Simulation summary

[DFT-PBEsol] Ge₃C (space group Cm): density = 5.606 g/cm³, mean distance to the nearest neighbour = 2.108 Å, lattice constant a = 16.07 Å, lattice constant b = 3.562 Å, lattice constant c = 7.330 Å, β of the conventional cell = 103.1 °
[DFT-PBEsol] ordered CdS₀.₅Se₀.₅ (space group P3m1), biaxial ε∥ = +1%, (0001) plane: strain normal to the (0001) plane = -0.904 %
[MACE-MPA-0 (machine-learned potential)] cadmium orthostannate (Cd₂SnO₄) (space group Pbam): energy relative to the Imma structure = -0.96 meV/atom
[DFT-PBEsol] SnPb₃SSe₂Te (space group Fmmm): volume = 28 Å³ per atom
[PET-OMat-S (machine-learned potential)] ordered W₀.₅Mo₀.₅IrCo₂ (space group Amm2) (remark: without LO-TO splitting): top optical phonon = 259 cm⁻¹
[DFT-PBE] manganese copper telluride (MnCuTe₂) (space group P3̄m1): density of states within about 0.2 eV of the Fermi level = 0.481 states/eV per atom, largest spin moment on one atom = 3.727 μB
[SevenNet-l3i5 (machine-learned potential)] Pd-Ni compound PdNi (space group P3̄m1): elastic constant C11 = 253.0 GPa, elastic constant C12 = 131.9 GPa, elastic constant C13 = 53.87 GPa, elastic constant C33 = 150.5 GPa, elastic constant C44 = -64.35 GPa
[SevenNet-l3i5 (machine-learned potential)] bismuth iron nickel oxide (Bi₂FeNiO₆) (space group R3), +2.25% strain along [0001], no Poisson relaxation: energy relative to the unstrained cell = 1.291 meV/atom, uniaxial stress, positive in tension = 1.520 GPa
[WC] Co-Ni compound Co₇Ni (space group Pmm2): density of states within about 0.2 eV of the Fermi level = 0.846 states/eV per atom, spin polarisation near the Fermi level = -61.18 %, largest spin moment on one atom = 1.666 μB
[DFT (LDA)] Cl (space group Fmmm), at 2 GPa: density of states within about 0.4 eV of the Fermi level = 0.439 states/eV per atom, highest zone-centre vibration of the computed cell = 378.2 cm⁻¹
[PET-MAD-S 1.6 (machine-learned potential)] ordered Sc₀.₂₅In₀.₂₅Al₀.₅N (space group Pm): volume = 12 Å³ per atom
[DFT (LDA)] CSnO₄ (space group P2₁): mean electron mass = 0.48 electron masses
[DFT-PBEsol] B2 PdCu (space group Pm3̄m): volume = 13 Å³ per atom [observed: volume 13.34 Å³/atom (diffraction)]
[DFT-HSE06] Cu₃SbS₄ (space group I4̄3m), constrained to the Na₃SbS₄ lattice: calculated band gap = 1.2 eV [observed: Cu3SbS4 (I-42m): optical gap 0.9 eV (roughly, at room temperature, by diffuse reflectance, on a polycrystal)]
[DFT (LDA)] Pb₂Ti₂P₃F₃ (space group Pmmm), biaxial ε∥ = -4.5%, (001) plane: volume = 16 Å³ per atom
[GFN1-xTB (tight binding)] Si7C (space group Amm2): volume = 19 Å³ per atom
[MEAM (force field)] Co-Fe compound CoFe (space group Cmm2), biaxial ε∥ = +3%, (010) plane: energy relative to the unstrained cell = 23.34 meV/atom, mean in-plane stress, positive in tension = 10.22 GPa
[DFT (LDA)] TiAs (space group P63/mmc): volume = 16 Å³ per atom
[DFT-PBEsol] ordered Sn₀.₅Ge₀.₂₅Si₀.₂₅O₂ (space group C2), +3% strain along [100], no Poisson relaxation: mean distance to the nearest neighbour = 1.740 Å, shortest distance from O to its first shell of neighbours = 1.638 Å, longest distance from O to its first shell of neighbours = 1.964 Å
[rigid-ion Morse (force field)] beta-quartz germanium oxide: volume = 17 Å³ per atom [observed: GeO2 (P42/mnm): volume 9.22 Å³/atom (diffraction)]
[PBEsol+D3] indium gallium aluminum arsenide (InGaAlAs₃) (space group Cm), ε_[001] = +1%, uniaxial: mean electron mass = 0.05 electron masses
[DFT-PBEsol] cubic perovskite lead titanium oxide: volume = 12 Å³ per atom [observed: PbTiO3 (P4mm): volume 12.62 Å³/atom (298 K, diffraction)]
[PBEsol+D3(BJ)-ATM] calcium magnesium antimonide (CaMg₂Sb₂) (space group P3̄m1): hole mass (harmonic mean over directions) = 0.208 m_e, shear modulus (Hill average) = 30.06 GPa, Young's modulus (Hill average) = 74.28 GPa, elastic constant C11 = 89.85 GPa, elastic constant C12 = 32.63 GPa
[DFT-PBE] tetragonal barium titanium oxide (space group P4mm), ε_[001] = -0.8%, uniaxial: lattice constant a = 4.003 Å, lattice constant c = 4.194 Å, density = 5.762 g/cm³, mean distance to the nearest neighbour = 2.096 Å, shortest distance from Ba to its first shell of neighbours = 2.819 Å, longest distance from Ba to its first shell of neighbours = 2.981 Å [observed: unstrained BaTiO3 (P4mm): a = 4.01 Å, density 6.017 g/cm³ (theoretical (fully dense) density)]